Calculated properties

[DFT (r2SCAN)] trigonal ordered Ge0.5Si0.5 in P-3m1: magnetic moment = 0.00 μ_B/atom
[r²SCAN+rVV10] triclinic ordered CsRbTe1.5S1.5 in P1, (001)-oriented surface: surface energy γ = 0.25 J m⁻²
[hybrid DFT (HSE06)] rhombohedral LuBiO3 in R-3: average volume per atom = 15.1 Å³/atom
[DFT (r2SCAN)] tetragonal YSbSe in P4/nmm: magnetic moment = 0.00 μ_B/atom
[ensemble Monte Carlo (on r²SCAN's valleys corrected by HSE06)] chalcopyrite BeGeAs2, bands: hse06, direction: fastest, kelvin: 300, field: 100, length: 50: Monte Carlo electron mobility along the field = 660 cm2/V·s
[DFT (r2SCAN)] trigonal Ti3C2H in P-3m1 (remark: the magnetic order is undecided): magnetic moment = 0.00 μ_B/atom
[DFT (r2SCAN)] trigonal Rb2Mo2O7 in P-3m1: compression modulus = 17 GPa
[G₀W₀@r²SCAN] tetragonal ordered Cs2Cd0.5Zn0.5Sn in P42/m: G₀W₀ onset energy for fast impact ionization by hot electrons = 2.4 eV, G0W0 onset energy for rapid impact ionization by hot holes = 2.3 eV, G0W0 quasiparticle lifetime of electrons 15 eV above the conduction band minimum = 0.47 fs, computed G0W0 quasiparticle gap used in the ionisation rate calculation = 1.27 eV
[Meep, on r²SCAN with the gap of HSE06] BaSrMgMoO6 in F-43m: WGP extinction ratio at 248 nm = 32.8 dB, optical transmission through the wire-grid polarizer (WGP) at 248 nm = 45 %
[r²SCAN+U] triclinic Li4MoO5 in P-1: average volume per atom = 8.8 Å³/atom; vs observed: volume = 8.91 Å³/atom (diffraction)
[r²SCAN+rVV10] cubic Ba3PbS4 in Pm-3m: average volume per atom = 31.1 Å³/atom
[r²SCANh] monoclinic InNbO4: average volume per atom = 12.0 Å³/atom; vs observed: volume = 11.96 Å³/atom (diffraction)
[hybrid DFT (HSE06)] osarsite (OsAsS), temperature: 300: largest principal value of the lattice thermal conductivity tensor at room temperature (HSE06, phonon BTE) = 54.23 W/(m K), Tr(κL)/3 of the isotope-pure crystal at room temperature from the phonon Boltzmann equation with HSE06 = 48.27 W/(m K), relative contribution of four-phonon processes to the scattering of heat-carrying modes at room temperature, from the Boltzmann transport equation with HSE06 = 1.4 %, MFP below which phonons contribute 50% of κ_lat at room temperature (HSE06, BTE) = 172.0 nm, a-axis lattice thermal conductivity at room temperature (BTE, HSE06) = 46.86 W/(m K), lattice thermal conductivity along the b axis at room temperature from the Boltzmann transport equation with HSE06 = 41.78 W/(m K)
[r²SCAN+rVV10] rhombohedral Li2GaB2 in R-3m: average volume per atom = 12.2 Å³/atom
[DFT (r2SCAN)] tetragonal La3Cu2O6 in I4/mmm: elastic shear modulus = 54 GPa, Young's modulus = 145 GPa
[AMSET without the carriers' screening of phonons (r²SCAN's bands fitted to HSE06's, with spin-orbit coupling)] tetragonal BaSrAuSb in P4/nmm, temperature: 300, bands: hse06, carriers: holes, doping: 19: μp at room temperature from AMSET = 111 cm2/V·s, AMSET-calculated p-type mobility at room temperature along the axis with the second-highest mobility = 126 cm2/V·s, polar optical phonon (POP) fraction of intrinsic hole scattering at room temperature = 94 %, inverse hole lifetime due to polar phonons in the impurity-free crystal at room temperature = 42.7 per ps, μp from AMSET at room temperature and 10¹⁹ holes/cm³ = 93 cm2/V·s, electrical conductivity σ computed with AMSET for 10¹⁹ cm⁻³ hole doping at room temperature = 150 S/cm